Simulation summary

With DFT-PBEsol, we obtain for barium zinc silicide (BaZn3Si) (space group No. 129) an E_f of -0.18 eV atom⁻¹.
Calculations on platinum palladium silicide (PtPdSi4) (space group No. 166) with SCAN+rVV10 yield an E_f of -0.41 eV atom⁻¹.
With DFT (LDA), we obtain for cesium indium arsenide (CsInAs) (space group No. 12) (remark: doubtful: it includes the strain energy of another functional's geometry) an E_f of -0.47 eV atom⁻¹.
Calculations on PdCuIn2 intermetallic (space group No. 187) with hybrid DFT (HSE06) yield an E_f of -0.22 eV atom⁻¹.
Calculations on Pt3Au8 intermetallic (space group No. 12) with DFT-PBEsol yield an E_f of 0.03 eV atom⁻¹.
With DFT-PBEsol, we obtain for zinc mercury antimonide (ZnHgSb) (space group No. 186) an E_f of 0.15 eV atom⁻¹.
Calculations on Sn3Te4 (space group R-3m) with PET-MAD-S 1.6 (machine-learned potential) (remark: doubtful: it includes the strain energy of another functional's geometry) yield an E_f of -0.21 eV atom⁻¹.
Calculations on Y2PdMn3Ga4 (space group P-4m2) with hybrid DFT (HSE06) yield an E_f of -0.47 eV atom⁻¹.
Calculations on NbRu4Al3 intermetallic (space group No. 123) with LAK yield an E_f of -0.79 eV atom⁻¹.
Calculations on NiGe4 (space group P3121) with SevenNet-0 (machine-learned potential) yield an E_f of -0.05 eV atom⁻¹.
Calculations on Zr4WN4 (space group I4/m) with DFT (r2SCAN) yield an E_f of -1.57 eV atom⁻¹.
With DFT-PBEsol, we obtain for GaInNAs (space group No. 6) an E_f of -0.02 eV atom⁻¹.
Calculations on CuAgCa2S2F2 (space group No. 115) with hybrid DFT (HSE06) yield an E_f of -2.14 eV atom⁻¹.
With DFT (r2SCAN), we obtain for AlGa5Sb3As3 (space group No. 156) an E_f of -0.31 eV atom⁻¹.
With DFT-PBEsol, we obtain for Al4In2As3P3 (space group No. 156) an E_f of -0.38 eV atom⁻¹.
Calculations on Hf6InBi intermetallic (space group No. 200) with PET-MAD-S 1.6 (machine-learned potential) yield an E_f of -0.14 eV atom⁻¹.
With BEEF-vdW, we obtain for Ti2Co2SiGe (space group Pm) (Pm order with 58% unlike pairs) (remark: doubtful: it includes the strain energy of another functional's geometry) an E_f of -0.66 eV atom⁻¹.
Calculations on PbCo2La2Ge3Si2 (space group No. 8) with hybrid DFT (HSE06) (remark: doubtful: it includes the strain energy of another functional's geometry) yield an E_f of -0.42 eV atom⁻¹.
With SevenNet-0 (machine-learned potential), we obtain for Ti5Co4Cu (space group P4/mmm) an E_f of -0.38 eV atom⁻¹.
Calculations on RbCoO6Br (space group P312) with DFT-PBEsol yield an E_f of -0.56 eV atom⁻¹.
With MS-B86bl, we obtain for Co2NiGa intermetallic (space group No. 123) an E_f of -0.20 eV atom⁻¹.
With LAK, we obtain for Al3PAs2 (space group I-4m2) an E_f of -0.64 eV atom⁻¹.
Calculations on hafnium titanium molybdenum carbide (Hf2TiMo3C2) (space group No. 156) with RPA@PBEsol (remark: doubtful: it includes the strain energy of another functional's geometry) yield an E_f of -0.15 eV atom⁻¹.
With hybrid DFT (HSE06), we obtain for Pd8Ge2Bi (space group No. 12) (remark: doubtful: it includes the strain energy of another functional's geometry) an E_f of -0.58 eV atom⁻¹.
With r2SCAN+rVV10, we obtain for In5B2N5P2 (space group R3m) an E_f of 0.29 eV atom⁻¹.
Calculations on MgZn5Se2Te4 (space group P3m1) with rev-vdW-DF2 (remark: doubtful: it includes the strain energy of another functional's geometry) yield an E_f of -0.54 eV atom⁻¹.
Calculations on silver nickel lead oxide (Ag2NiPbO4) (space group No. 10) with DFT (r2SCAN) (remark: not the ground state) yield an E_f of -0.75 eV atom⁻¹.
Calculations on B3AlN2As2 (space group Pm) with DFT-PBEsol yield an E_f of -0.28 eV atom⁻¹.
With DFT-PBEsol, we obtain for Bi5SeS4 (space group No. 71) an E_f of -0.18 eV atom⁻¹.
Calculations on Mn2Ir intermetallic (space group No. 227) with optB88-vdW (remark: doubtful: it includes the strain energy of another functional's geometry) yield an E_f of -0.06 eV atom⁻¹.
With DFT-PBEsol, we obtain for TaW4TiN6 (space group P-6m2) an E_f of -0.77 eV atom⁻¹.
Calculations on PtGa (space group R-3m) with rev-vdW-DF2 yield an E_f of -0.48 eV atom⁻¹. Experiment gives PtGa (P213) a formation enthalpy of -114.6 kJ/mol (298 K, direct synthesis calorimetry).